DFT results

Calculations on In3NPAs (space group P3m1) with DFT-PBEsol yield an a of 3.981 Å, a c of 9.941 Å, a crystallographic density D_x of 5.652 g cm⁻³, an average nearest-neighbour interatomic distance of 2.368 Å and a min. internuclear distance of 2.154 Å.
With DFT-PBEsol, we obtain for the (010) surface of WMoO5 (space group Amm2) (5.6 Å film) a surface energy σ of 0.8 J/m^2.
With DFT-PBEsol, we obtain for the ferroelectric orthorhombic HfO2(010) surface (5.0 Å thick film) (remark: doubtful: it includes the strain energy of another functional's geometry) a surface energy σ of 1.7 J/m^2.
Calculations on CoCdC2O6 (space group #148) with DFT-PBE yield a calculated E_gap of 0.5 eV.
Calculations on TaSiC2 (space group #186) with DFT-PBE yield a lowest zone-center optical phonon frequency (negative if imaginary) of 66.15 1/cm.
With DFT-PBEsol, we obtain for a (100) slab of AgCuS (silver copper sulfide) (space group #63) (5.8 Å thick film) a valence band maximum below the vacuum level of 5.5 eV.
Calculations on a (010) slab of thenardite (Na2SO4) (4.8 Å thick film) with DFT (LDA) yield a valence band maximum below the vacuum level of 6.7 eV.
With DFT-PBE, we obtain for a (001) surface slab of In (thickness ≈ 7 Å) a near-Fermi-level density of states (DOS, window half-width ≈ 0.2 eV) of 0.552 states/eV per atom.
With DFT-r2SCAN, we obtain for Si substituting for Sb (SiSb) in Ge2SbGaTe4Se (space group #156) (on 1 of 4 sublattice sites) a calculated occupied-unoccupied gap of 0.000 eV.
With MACE-MPA-0 (machine-learned potential), we obtain for Mg4Zn3O7 (magnesium zinc oxide) (space group #166) an isotropic shear modulus μ (Hill approximation) of 84.03 GPa, a modulus of elasticity (Hill average) of 214.9 GPa, a C11 of 295.6 GPa, a C12 of 101.3 GPa, a C13 of 88.57 GPa and a C33 of 307.1 GPa.
With PBE+D3(BJ), we obtain for an ultrathin sheet of InGaS2 (indium gallium sulfide) (space group #156) (1L nanosheet) an average nearest-neighbour interatomic distance of 2.444 Å, a vertical distance between the top and bottom atoms of 4.950 Å and an a of 3.721 Å.
Calculations on an ultrathin sheet of ZrHf2SSe5 (space group #8) (1L nanosheet) with rev-vdW-DF2 yield a cleavage energy E_cl of 0.3 J/m^2.
Calculations on the (11-20) surface of SnCdTe2 (space group R-3m) (6.5 Å film) with DFT-PBEsol yield a near-Fermi-level density of states (DOS, window half-width ≈ 0.2 eV) of 0.339 states/eV per atom.
With DFT-PBE, we obtain for a (010) slab of Ti-Al compound TiAl2 (space group #65) (12.1 Å thick film) (remark: doubtful: it includes the strain energy of another functional's geometry) a surface energy σ of 1.5 J/m^2.
With rev-vdW-DF2, we obtain for Bi substituting for W (BiW) in MoWS2Te2 (space group #156) (on 1 of 4 sublattice sites) a substitution energy of 3.8 eV.
Calculations on a neutral missing O atom (VO) in t-ZrO2 (24-atom host supercell, O-rich regime) with DFT-PBEsol yield a formation enthalpy of 5.9 eV.
Calculations on Sn2S3Se (space group #44) with PET-OMat-S (machine-learned potential) yield an average volume per atom of 25 A^3/atom.
Calculations on corundum-type In2O3 with DFT-PBE yield a calculated E_gap of 1.0 eV. When it is measured, the optical gap is 3.7 eV (corundum (α)).
With DFT-r2SCAN, we obtain for a neutral Ga vacancy (6-fold site) in GaAlO3 (space group Cm) (30-atom cell) a M_tot per cell of 3 μ_B and a maximum site-projected spin moment of 0.625 μ_B.
Calculations on a (100) slab of TiNbO4 (titanium niobium oxide) (space group #119) (3.9 Å thick film) with DFT-PBE yield a WF of 4.0 eV.
Calculations on Ga3AlAsP3 (space group #160) with DFT-PBEsol yield a crystallographic density D_x of 4.033 g cm⁻³, an average nearest-neighbour interatomic distance of 2.374 Å, an a of 7.779 Å, a c of 9.523 Å, a mean separation ⟨d⟩ between phosphorus and its 4 closest neighbors of 2.368 Å and a mean separation ⟨d⟩ between arsenic and its 4 closest neighbors of 2.424 Å.
With DFT-PBE, we obtain for beta-quartz GeO2 an electron effective mass m* of 0.38 m_0.
Calculations on tetradymite-type Bi2Se2Te with DFT (LDA) yield a calculated lowest direct band-gap energy E_dir of 0.431 eV. Experimentally, Bi2Se2Te (alloy, R-3m) has a band gap of 0.25 eV (ARPES at 10-80 K).
With PET-OMat-S (machine-learned potential), we obtain for a (010) slab of La-Au compound LaAu (space group #63) (17.0 Å thick film) a surface energy σ of 0.6 J/m^2.
Calculations on the GaInAsSb(11-20) surface (space group #160) (4.3 Å thick film) with DFT-PBEsol yield an EA of 3.7 eV.
With DFT-PBE, we obtain for N substituting for O (NO) in α-quartz SiO2 (on 1 of 18 sublattice sites) an a of 5.040 Å, a c of 5.519 Å, an average nearest-neighbor distance at the 2-coordinate dopant site of 1.707 Å and a volumetric strain based on volume per atom of 1.046 %.
With DFT-PBE, we obtain for a neutral missing Al atom (VAl) (site 1 of 3) in Zn2InAl3O8 (zinc indium aluminum oxide) (space group #1) (calculated in a cell of 28 atoms) a calculated maximum gap around the Fermi energy of 1.925 eV and a calculated occupied-unoccupied gap of 0.000 eV.
Calculations on a (001) slab of Ti2NbN3 (titanium niobium nitride) (space group #139) (19.2 Å thick film) with LDA (VWN) yield a near-Fermi-level density of states (DOS, window half-width ≈ 0.2 eV) of 0.429 states/eV per atom.
Calculations on a (001) slab of Ni-Sn compound Ni3Sn4 (space group #12) (15.0 Å thick film) with PET-OMat-S (machine-learned potential) yield a surface energy σ of 0.8 J/m^2.
Calculations on Ag4Br3Cl (space group #221) with DFT-r2SCAN yield a ΔE_f of -0.6 eV/atom.
Calculations on the Sn2CGe(11-20) surface (space group #160) (3.9 Å thick film) with DFT (LDA) yield a valence band maximum below the vacuum level of 4.8 eV.
With DFT-r2SCAN, we obtain for Al2GaIn3As2Sb4 (space group #5) (remark: doubtful: the cell and its end members may not have kept one structure) a mixing energy relative to In2AlAsSb2 and Ga2AlAsSb2 in the F222 structure of 3.456 meV per atom.